crystal & symmetry & case & method & V/N [Å³/atom] & experimental value \\
\hline
HfTe & P4/nmm & - & r2SCAN+rVV10 & 24.7 & - \\
RbAg3Al2 & Cmcm & - & r²SCAN & 23.0 & - \\
BiGeTe3 & P-31m & - & rev-vdW-DF2 & 34.0 & - \\
Mn3Ga2O8 & C2/m & - & r²SCAN & 11.3 & - \\
spinel CdGa2O4 & - & - & HSE06 & 11.4 & - \\
SrCu4F12 & Im-3 & - & r²SCAN & 13.1 & - \\
Sc3Ni2In4 & P-6 & - & r²SCAN & 19.2 & - \\
hexagonal NbB2 & - & - & LDA & 8.9 & - \\
Y7Mn8VTe8O48 & P-1 & - & r2SCAN+U & 12.2 & - \\
LaPd2Te2 & Pnma & - & r2SCAN+rVV10 & 24.3 & - \\
Y2Ni5Cu5 & Pmmm & - & r²SCAN & 13.8 & - \\
CuHg8Zn3Se12 & P1 & - & r2SCAN+rVV10 & 26.2 & - \\
defect pyrochlore KNbO3 & - & - & HSE06 & 14.7 & KNbO3 (P4mm): volume = 12.98 Å³/atom (diffraction) \\
Cs24Cr7O25(TeO3) & P1 & - & HSE06 & 24.0 & - \\
NaHgAsO4 & Cmcm & - & r²SCAN & 14.1 & - \\
Ca4Sb3 & I-43d & - & r2SCAN+rVV10 & 29.9 & - \\
Co32NiB31 & Pm & no spin & r²SCAN & 7.7 & - \\
3R-Lu2CCl2 & - & - & HSE06+D3 & 19.7 & - \\
Sr8Ca15ScSb16 & Cm & - & HSEsol & 35.1 & - \\
Tl2Zn3F8 & R-3m & - & r2SCAN+rVV10 & 16.1 & - \\
L21 ScAg2In & - & - & r²SCAN & 19.1 & volume = 18.97 Å³/atom (diffraction) \\
Bi8PtSi7O28 & P1 & - & r²SCAN & 13.9 & - \\
HfCr2 & Fd-3m & - & PBEsol & 14.3 & - \\
NaCuAu & P4/nmm & - & r2SCAN+rVV10 & 18.7 & - \\
BaRu2P2 & I4/mmm & - & r²SCAN & 19.9 & - \\
Cs2V4O9 & I-42d & - & r²SCAN & 16.6 & - \\
La2Pd5Au12 & R-3m & - & r²SCAN & 19.0 & - \\
TiV6Mo3 & P21/m & - & r²SCAN & 14.3 & - \\
Nb4PTe4 & Pbam & no spin & r2SCAN+rVV10 & 26.1 & - \\
NiAs-type FeSb & - & - & r²SCAN & 18.6 & - \\
K3Cr(O2)4 & I-42m & - & r²SCAN & 14.1 & volume = 14.14 Å³/atom (173 K, diffraction) \\
TiSnO4 & P-421m & - & r²SCAN & 11.3 & - \\